NNbO<sub>2</sub>Pb (P4/mmm) (P = 3 GPa) was studied in r2SCAN, where its unit-cell parameter a equals 4.006 Å, its c-axis lattice parameter equals 4.112 Å, its mass per unit volume equals 8.711 g/cm3, its average distance from each atom to its closest neighbor equals 2.179 Å, its shortest N–neighbor distance in the first coordination shell equals 2.056 Å and its largest N–ligand distance in the first coordination shell equals 2.056 Å.

EuI3O9 (P21/c) was studied in PBEsol, where its V/N equals 14.5 Å³ per atom.

Within PBEsol, InFe5S8 (C2/m) is found to have a formation energy from the elements of -0.48 eV per atom.

Within r²SCAN-L, RuSi<sub>2</sub>V<sub>5</sub> (P-4m2) is found to have a DOS within ~0.2 eV of E<sub>F</sub> of 0.523 states/eV per atom.

BiLa<sub>2</sub>Te<sub>2</sub>Y (Imm2) was studied in PBEsol, where its formation energy from the elements equals -1.37 eV per atom.

C12H8AgN5Se3 (C2) was studied in r²SCAN+D3(BJ), where its formation energy from the elements equals 0.15 eV per atom.

Within optB88-vdW, Hf<sub>2</sub>SSe<sub>5</sub>V (Cm) is found to have a net magnetic moment μ of 0.12 μB per atom.

rhombohedral S (R-3) (at 0.5 GPa) was studied in rev-vdW-DF2 (remark: without LO-TO splitting), where its highest optical phonon frequency at Γ equals 437 cm⁻¹. As measured, S (R-3) at ambient pressure has a highest zone-centre phonon of 471 cm⁻¹ (183 K, Raman).

Within HSE06, Sc2OsAu (P4/mmm) is found to have a single-crystal elastic constant C13 of 108.0 GPa, a single-crystal elastic constant C33 of 144.3 GPa, a single-crystal elastic constant C44 of 70.55 GPa, a ν<sub>VRH</sub> of 0.312, a longitudinal acoustic velocity (polycrystalline average) of 4.356 km/s and a shear sound speed (polycrystalline) of 2.279 km/s.

Within r2SCAN, BrCl<sub>5</sub>K<sub>2</sub>V (I4mm) is found to have a formation energy from the elements of -1.76 eV per atom.

Within r2SCAN, AgMn<sub>2</sub>Sc<sub>3</sub> (P4/mmm) (remark: doubtful: it relaxed to a cell whose proportions differ from the given one's by over 8%) is found to have a net magnetic moment μ of 1.08 μB per atom.

In<sub>3</sub>SiSn<sub>4</sub> (Cmmm) was studied in PBEsol, where its V/N equals 24.9 Å³ per atom.

UNi2Si2 (P4/nmm) was studied in HSE06 (remark: not the ground state), where its calculated E<sub>gap</sub> equals 0.00 eV. When UNi2Si2 (ThCr2Si2 type, I4/mmm) is measured, the band gap is 0 eV (a metal, no gap).

Within PBEsol, Ag<sub>3</sub>TiZr<sub>2</sub> (P4/mmm) is found to have a DOS within ~0.2 eV of E<sub>F</sub> of 0.958 states/eV per atom, a spin polarization around the Fermi energy of -0.40 %, a VRH shear modulus G of 39.61 GPa, an E<sub>Hill</sub> of 106.7 GPa, a single-crystal elastic constant C11 of 147.7 GPa and a single-crystal elastic constant C12 of 87.36 GPa.

rock-salt CdTe (Fm-3m) (-0.75% biaxial strain in the (111) plane) was studied in optB88-vdW, where its DOS within ~0.2 eV of E<sub>F</sub> equals 0.505 states/eV per atom and its Fermi velocity averaged over the Fermi surface equals 5.593 10⁵ m/s.

Within B3LYP, BeCd<sub>3</sub>Mg<sub>2</sub>Se<sub>6</sub> (P3m1) is found to have a calculated smallest direct gap of 2.326 eV.